First-principles data

Calculations on AlBAs2 (P-4m2, #115) (biaxial ε∥ = +1%, (001) plane) with r²SCAN yield a hole effective mass mh* harmonically averaged over directions of 0.231 m_e, an energy relative to the unstrained structure of 1.915 meV atom⁻¹ and a mean in-plane stress σ∥ (positive = tensile) of 1.760 GPa.
With r²SCAN, we obtain for wurtzite zinc(II) sulfide (biaxial ε∥ = -3%, (11-20) plane) a hole effective mass mh* harmonically averaged over directions of 0.458 m_e. Experiment gives unstrained ZnS (P63mc) a hole mass of 1.4 m_e (along c, top).
Calculations on SbCuS2 (P3m1) with revPBE yield a hole effective mass mh* harmonically averaged over directions of 0.658 m_e.
With GGA-PBEsol, we obtain for Sr2ClF3 (Pn-3m, #224) (remark: doubtful) a hole effective mass mh* harmonically averaged over directions of 1.421 m_e.
With GGA-PBE, we obtain for ZrO2 (P42/nmc) (+2% uniaxial strain along [110]) (remark: doubtful) a hole effective mass mh* harmonically averaged over directions of 1.417 m_e.
With revPBE, we obtain for cubic BAs (F-43m) (at 7.5 GPa) a hole effective mass mh* harmonically averaged over directions of 0.238 m_e.
With r2SCAN+D3(BJ), we obtain for CaBe2P2 (P-3m1, #164) (using the CaBe2As2 cell parameters) a hole effective mass mh* harmonically averaged over directions of 0.292 m_e.
Calculations on CaAl2Si2-type BaMg2As2 with GLLB-SC yield a hole effective mass mh* harmonically averaged over directions of 0.331 m_e.